Simulation summary

Crystal	Symmetry	Case	experiment	Functional	Remark	Net magnetic moment [μB/atom]
CsK$_2$RhO$_2$	I4/mmm	+3% (001) biaxial strain, out-of-plane dimension fixed	-	vdW-DF-cx	-	0.3
CuPdSn$_2$S$_6$	Cm	-	-	BEEF-vdW	-	0.1
CsRb2MnO4	I-42m	-	-	AM05	-	0.2
Sc$_6$IrCo$_5$	Cmmm	+1.5% axial strain in the [001] direction	-	DFT (PBEsol)	-	0.1
rhodochrosite (MnCO3)	R-3c	-1% uniaxial deformation along [0001]	-	r2SCAN meta-GGA	-	0.0
L12 VPd$_3$	-	AFM ↑↑↓↓	-	N12	-	0.0
Sr$_2$IrO$_4$	I4/mmm	-	Sr2IrO4 (I41/acd): saturation moment per atom = 0.02 μB (weak ferromagnetic moment from spin canting, approximate)	DFT (PBEsol)	-	0.0
LaCo2Ga	P63/mmc	on the lattice of LaPd2Ga	-	BEEF-vdW	-	0.4
Np$_2$Te$_5$	P4$_2$/nmc	+1.5% axial strain in the [110] direction	-	r2SCAN+SOC	-	0.9
ZrTiCo2	Fm-3m	-	-	DFT-LDA	-	0.0
EuSe2	I4/mmm	-	EuSe2 (tetragonal, I4/mcm): saturation moment per atom = 2.333 μB (single crystal, in a saturating field, 2 K, isothermal magnetisation)	OFR2	-	2.1
YUBi2	P4/mmm	-	-	DFT-LDA	-	0.7
CuCl2	-	sheet, +1.2% uniaxial strain in its plane, at right angles to a shortest lattice vector	-	r2SCAN+D4	-	0.3
PtNiF$_2$	R$\bar{3}$m	biaxially strained by +2.4% in the (0001) plane	-	rev-vdW-DF2	-	0.5
Ca$_2$RhZnO$_6$	C2/m	P = 2.5 GPa	-	DFT (PBEsol)	-	0.3
BaMn2PSb	I4mm	-	-	r2SCAN meta-GGA	-	0.9
FeCoPtNi	Pmmm	-	Fe0.25Co0.25Ni0.25Pt0.25 (alloy, Fm-3m): saturation moment per atom = 1.456 μB (50 K, isothermal magnetization curve)	MS2	-	1.5
H$_4$MnO$_2$F$_2$	C2/m	-	-	MS-PBEl	-	0.6
TlMnF$_6$	R$\bar{3}$	-	-	DFT (PBEsol)	-	0.4
CoNi3	I4/mmm	on the lattice of PtNi3	unstrained Co0.25Ni0.75 (alloy, Fm-3m): saturation moment per atom = 0.89 μB	DFT (PBEsol)	-	0.9
Co4Pd5PtNi2	P1	P1 order with 25% unlike pairs	-	HSE06 hybrid DFT	doubtful: the cells may be in different spin or electronic states, so their differences needn't come from the stated change	1.0
hcp Ni	P6$_3$/mmc	biaxially strained by -2% in the (10$\bar{1}$0) plane	unstrained Ni (Fm-3m): saturation moment per atom = 0.6 μB (bulk value)	LDA (VWN)	-	0.6
Fe$_2$Au$_6$Ag	C2/m	-	-	WC	-	0.7
alpha-Fe	-	uniaxial [111] strain of -2.4%, laterally clamped	unstrained Fe (Im-3m): saturation moment per atom = 2.2 μB (bulk)	DFT (PBEsol)	-	2.1